Calculated properties

formula & space group & method & volume per atom [A^3/atom] & measured \\
\hline
VCs$_{2}$O$_{4}$H & Cmc2$_{1}$ & r²SCAN & 21.5 & - \\
Co2Al & Cmmm & r²SCAN & 11.4 & - \\
PbLi$_{2}$Cl$_{4}$ & I$\bar{4}$2d & r²SCAN & 23.4 & - \\
Er2NCl3 & C2/m & r2SCAN+rVV10 & 21.4 & - \\
Sb2Se & C2/m & r2SCAN+rVV10 & 27.4 & - \\
FeCoS$_{4}$ & P2$_{1}$/c & r²SCAN & 13.6 & - \\
H$_{2}$BOF$_{3}$·H$_{2}$O & P2$_{1}$/c & r2SCAN+rVV10 & 8.2 & volume = 8.92 Å³/atom (diffraction) \\
PtIrRuNb & Pmmm & r²SCAN & 14.9 & - \\
Y2CuPdO6 & P21/c & r²SCAN & 11.3 & - \\
Zn$_{5}$Rh$_{6}$Hf & Cmmm & r²SCAN & 13.9 & - \\
CaHAt & P4/nmm & r2SCAN+rVV10 & 24.9 & - \\
Zn$_{5}$V$_{4}$ & I4/mmm & r²SCAN & 13.7 & volume = 14.22 Å³/atom (diffraction) \\
CrMn3Ge & Cm & r²SCAN & 14.3 & - \\
Mn$_{2}$ScB$_{2}$ & I4/mmm & r²SCAN & 11.0 & - \\
MgMnUO6 & P42nm & r2SCAN+U & 11.4 & - \\
Sn$_{3}$AmI$_{8}$ & P3m1 & r2SCAN+rVV10 & 41.1 & - \\
PtPd$_{4}$Co & C2/m & r²SCAN & 14.6 & - \\
ZrSc$_{2}$Li$_{2}$S$_{6}$ & C2/m & r²SCAN & 19.7 & - \\
Na5WO4N & Cmc21 & r²SCAN & 13.6 & - \\
Al$_{10}$Pd$_{2}$La & Fmmm & r²SCAN & 17.1 & - \\
LaAgAl2 & R-3m & r²SCAN & 21.2 & - \\
IrHf$_{6}$Sb$_{2}$ & P$\bar{6}$2m & r²SCAN & 21.1 & - \\
InEu$_{3}$P$_{3}$ & Pnma & r2SCAN+rVV10 & 25.3 & volume = 26.16 Å³/atom (140 K, diffraction) \\
Pa$_{2}$BaRb$_{2}$S$_{7}$ & I4/mmm & r2SCAN+rVV10 & 30.7 & - \\